With PBEsol, we obtain for a substitutional Mo impurity at the W site in NbWCN in Pmma (12.5% Mo substitution) a D(E) averaged from about 0.4 eV below to about 0.4 eV above EF of 0.262 states/eV per atom. Measurements on GaAs (P63mc) find a = 3.989, c = 6.564 Å (powder). Calculations on WZ GaAs with PBEsol yield a unit-cell parameter a of 4.010 Å and a unit-cell parameter c of 6.609 Å. Calculations on a (001) slab of TiN (14.9 Å thick) with WC (remark: doubtful: it includes the strain energy of another functional's geometry) yield a γ_surf of 1.58 J/m2. Calculations on neutral B in an interstitial position in 2H-Ag (biaxially strained by -0.75% in the (0001) plane, supercell of 36 atoms, pure-element chemical potentials) with PBE+D3(BJ) (remark: doubtful: it includes the strain energy of another functional's geometry) yield a formation energy of 2.13 eV. Calculations on a (111) film of Fe3Pt (about 9 Å thick, with Cu for the outermost Fe) with PBEsol (remark: doubtful) yield a D(E) averaged from about 0.2 eV below to about 0.2 eV above EF of 0.958 states/eV per atom and a spin polarization near the Fermi level of -56.68 %. Calculations on a (100) slab of ZrTiO4 in C2 (9.7 Å thick) with PBE yield an IP of 7.57 eV. Calculations on a neutral W vacancy (site 2 of 2) in WN in P63/mmc (32-atom cell, N-rich) with PET-OMAD-S (machine-learned potential) yield a formation energy of -2.31 eV. With MS2, we obtain for a neutral missing Te atom (3-fold site) in a sheet of Sb2SSeTe (calculated in a cell of 20 atoms) (remark: doubtful) an IP of 5.01 eV. With PBE, we obtain for Y4P3N in Pm-3m a θD from the mean sound velocity of 455.4 K. With LDA, we obtain for a thin film exposing the (010) face of TiMo (approx. thickness: 9 Å, orientation: {110} (parent cubic basis)) a D(E) averaged from about 0.2 eV below to about 0.2 eV above EF of 1.127 states/eV per atom. Calculations on a substitutional In impurity at the Mg site (site 3 of 3) in Mg2ZnO3 in P-3m1 (substituted fraction x = 1/16) with r2SCAN yield a unit-cell parameter a of 3.019 Å, a unit-cell parameter c of 14.76 Å, a mean dopant–neighbour distance over the 6 closest atoms of 2.188 Å and a relative change in mean atomic volume of 2.913 %. Calculations on the (11-20) surface of Ca2NCl in R-3m (7.2 Å film) with PBEsol yield a calculated minimum direct energy gap of 1.317 eV. When NaCl (Fm-3m) is measured, the surface energy is 0.3 J/m² (experimental). Calculations on a (110) slab of NaCl (4.0 Å thick) with PBE+D4 (remark: doubtful: it includes the strain energy of another functional's geometry) yield a γ_surf of 0.38 J/m2. Calculations on Zn3CdTe3Se in R3m with PBEsol yield a harmonic average of the effective mass of holes over crystal directions of 0.180 mₑ and an enthalpy of mixing ΔH_mix from the P-43m end members Zn3CdTe4 and Zn3CdSe4 of 14.07 meV/atom. With PBEsol, we obtain for the (010) surface of In3GaTe4 in P-1 (20.9 Å film) a D(E) averaged from about 0.2 eV below to about 0.2 eV above EF of 0.349 states/eV per atom. Calculations on a (100) slab of SnSi2Ge3 in I-4m2 (H-capped slab of thickness 6.1 Å) with HSEsol yield a calculated minimum direct energy gap of 1.673 eV.